Q: What does PBE give for Pt$_{3}$Ti$_{3}$Ge$_{2}$Si (P3m1) ((0001)-plane biaxial strain: +0.5%)?
A: The volume is 18 Å³/atom.

Q: What does PBE give for Al$_{3}$In$_{4}$P$_{3}$As$_{4}$ (R3m) ((0001)-plane biaxial strain: -0.5%)?
A: The volume is 26 Å³/atom.

Q: What does r2SCAN give for InTe (I4/mcm)?
A: The volume is 33 Å³/atom.
When InTe (Fm-3m) is measured, the volume is 29.22 Å³/atom (diffraction).

Q: What does MACE-MPA-0 (machine-learned potential) give for NbScO$_{4}$ (P$\bar{4}$m2) (16 GPa)?
A: The volume is 10 Å³/atom.